First-principles data

Hg3S2Se2Zn (P3m1); Stillinger-Weber (force field); volume 25 Å³ per atom
CuZr (Cm), uniaxial strain ε = +0.8% along [100]; EAM (force field) (remark: doubtful: it relaxed to a cell whose proportions differ from the given one's by over 8%); volume 18 Å³ per atom
N2SiZn (R-3m); DFT (PBEsol); volume 9 Å³ per atom
Bi2STe2 (R3m); r2SCAN+rVV10; volume 32 Å³ per atom; vs expt.: Bi2STe2 (R-3m): volume 32.48 Å³/atom (diffraction)
Co2FePd (I4/mmm), under biaxial strain of -1.2% in the (001) plane; DFT (PBEsol); volume 12 Å³ per atom
h-Al2Ti; optB88-vdW; volume 16 Å³ per atom; vs expt.: volume 16.09 Å³/atom (diffraction)
GeO3Sn (Amm2); DFT (PBE); volume 14 Å³ per atom
Sb2Te3 (R-3m), at p = 3 GPa; CHGNet 0.3.0+D3(BJ) (machine-learned potential); volume 30 Å³ per atom; vs expt.: Sb2Te3 (R-3m) at ambient pressure: volume 31.24 Å³/atom (diffraction)
InGaTe2 (P4/mmm); DFT (r2SCAN); volume 28 Å³ per atom
AsBaGeNi2 (C2/m), uniaxial strain ε = -1% along [010]; DFT (PBEsol); volume 20 Å³ per atom
AlGaInP3 (Imm2); MACE-MPA-0+D3(BJ) (machine-learned potential); volume 22 Å³ per atom
BaO6SrZr2 (Amm2); DFT (r2SCAN); volume 15 Å³ per atom
spinel CoO4Rh2, under biaxial strain of -2% in the (001) plane; MACE-MPA-0 (machine-learned potential); volume 11 Å³ per atom
HfO8Ti2Zr (Cm), uniaxial strain ε = -2% along [010]; DFT (PBEsol); volume 13 Å³ per atom
KSb2 (C2/m); DFT (LDA); volume 36 Å³ per atom
Na (P63/mmc); RPBE+D3; volume 38 Å³ per atom; vs expt.: volume 37.81 Å³/atom (5 K, diffraction)